revPBE gives tetragonal CsAuI3 perovskite a heat of formation of -0.7 eV atom⁻¹.

r2SCAN+D3 predicts that YAuGe (P63mc) has a heat of formation of -0.9 eV atom⁻¹.

PBE+D3 gives Pd3P2S8 (P-3m1) a heat of formation of -0.3 eV atom⁻¹.

r2SCAN gives scheelite SrWO4 (I41/a) a heat of formation of -2.9 eV atom⁻¹. Experiment gives it a formation enthalpy of -2.879 eV/atom (298 K).

HSE06+D3 gives B2 HfRu (Pm-3m) a heat of formation of -1.0 eV atom⁻¹. In the lab, HfRu (Pm-3m) shows a formation enthalpy of -183.6 kJ/mol (calorimetry).

optB88-vdW gives Heusler Ni2MnSn a heat of formation of -0.1 eV atom⁻¹. Experimentally, it has a formation enthalpy of -119 kJ/mol (give or take 0.03, by high-temperature direct reaction calorimetry).

optB88-vdW predicts that Rb5Li6B11O22 (C2) has a heat of formation of -2.5 eV atom⁻¹.

revPBE+D3 predicts that tetragonal zircon BiVO4 (I41/amd) has a heat of formation of -1.9 eV atom⁻¹.

optB88-vdW gives spinel MnFe2O4 a heat of formation of -1.6 eV atom⁻¹. In experiments on it, the formation enthalpy is -1230 kJ/mol, or -1.82 eV/atom (298 K, thermochemical tables).

BLYP predicts that δ-TaN has a heat of formation of -0.7 eV atom⁻¹. When TaN (hexagonal) is measured, the formation enthalpy is -252.5 kJ/mol.

PBEsol gives HgSO4 (Pmn21) a heat of formation of -1.1 eV atom⁻¹. In the lab, it shows a formation enthalpy of -1.222 eV/atom (298 K).

r2SCAN0 predicts that Re2P (Pnma) has a heat of formation of -0.4 eV atom⁻¹.